Computed values

crystal  symmetry  system  theory  remark  cell volume per atom [Å³ per atom]  experimental value
PdNi₆Au₃Sn₂ intermetallic  P3̄m1  -  DFT (PBEsol)  -  13.8  -
Fr2NaLiSe2  P-4m2  -  HSE06 hybrid DFT  -  32.9  -
CaZrN2  R-3m  -  DFT (PBEsol)  -  13.0  -
zinc blende CaAs  -  -  DFT (PBEsol)  -  36.6  CaAs (P-62m): volume 26.39 Å³/atom (diffraction)
calcium lithium germanide (CaLiGe)  P6₃/mmc  -  BEEF-vdW  -  22.1  -
V2GaC  P63/mmc  -1% uniaxial strain along [1-100]  DFT (PBEsol)  -  11.5  -
AuCuAgI₂Br₂  Ama2  -  r2SCAN meta-GGA  -  31.0  -
In2Ga3As3Sb2  R3m  -0.75% uniaxial strain along [0001]  optPBE-vdW  -  28.9  -
ordered In₀.₈Ga₀.₂As₀.₂Sb₀.₈  Imm2  +0.8% biaxial strain in the (001) plane  SOGGA  -  31.9  -
manganese(II) nitride (Mn₃N₂)  I4/mmm  +2% biaxial strain in the (001) plane  PET-OMat-S (machine-learned potential)  not the ground state  10.0  -
Cu2ZnGeSTe3  Cm  -  DFT (PBEsol)  -  24.3  -
TaRhNi₄ intermetallic  F4̄3m  -  HSE06 hybrid DFT  -  11.8  -
titanium cobalt silicide (TiCoSi)  P6̄2m  -  MACE-MPA-0 (machine-learned potential)  -  12.9  -
HfTi2Zn3  P4/mmm  -  PET-OMat-S (machine-learned potential)  -  16.4  -
lutetium polonide (LuPo)  Fm3̄m  -  TM  -  29.0  volume 29.20 Å³/atom (diffraction)
AgGaP2SeS5  P1  -  r²SCAN+D3(BJ)  -  20.8  -